CaCu2O3 (space group Pmmn), +1.5% uniaxial strain along [100]; DFT (PBEsol); V/N 12.1 Å³ per atom
Sc2RuRhCo4C2 (space group I4/mmm, tetragonal); r2SCAN meta-GGA; formation enthalpy -0.30 eV per atom
Hf2Si5C7 (space group R3m, rhombohedral); PET-OMat-S (machine-learned potential); V/N 12.1 Å³ per atom
Hf3PbC2 (space group P63/mmc); PET-MAD-S 1.6 (machine-learned potential) (remark: without LO-TO splitting); highest Γ-point phonon frequency 573 cm⁻¹
Pb3SnSe2Te2 (space group P4/mmm, tetragonal); LAK (remark: doubtful: it includes the strain energy of another functional's geometry); formation enthalpy -0.44 eV per atom
InGeTe3 (space group P-31m); rev-vdW-DF2; V/N 31.9 Å³ per atom
NbFe6Ir (space group P4/mmm, tetragonal); r2SCAN meta-GGA; V/N 12.9 Å³ per atom
Mg2Pt9Ir (space group P4/mmm, tetragonal); optB86b-vdW; density of states N(E) averaged over approximately E_F ± 0.4 eV 0.972 states/eV per atom; spin polarization near the Fermi level -0.60 %
Ti2Ni3 (space group Cmcm, orthorhombic); DFT (PBEsol); formation enthalpy -0.44 eV per atom
spinel CdIn2O4 (space group Fd-3m), at 8 GPa; DFT (PBEsol); V/N 13.2 Å³ per atom [expt.: CdIn2O4 (Fd-3m) at ambient pressure: volume = 13.75 Å³/atom (diffraction)]
InB2Al2P5 (space group C222_1, orthorhombic); r2SCAN meta-GGA; V/N 17.6 Å³ per atom
SrCu2GeO4 (space group P3_221, trigonal); MS0; V/N 13.1 Å³ per atom
Ti2Pt3Rh3 (space group R-3m); DFT (PBEsol); V/N 14.2 Å³ per atom
Si (space group R-3m); PET-OMAD-S (machine-learned potential); V/N 14.0 Å³ per atom [expt.: Si (Fd-3m): volume = 20.02 Å³/atom (298 K, diffraction)]
Sn2CuTe2F2 (space group P-4m2, tetragonal); HSEsol; calculated bandgap energy 0.00 eV
Ba2ZnAsSb (space group Cmc21); DFT (PBEsol); formation enthalpy -0.90 eV per atom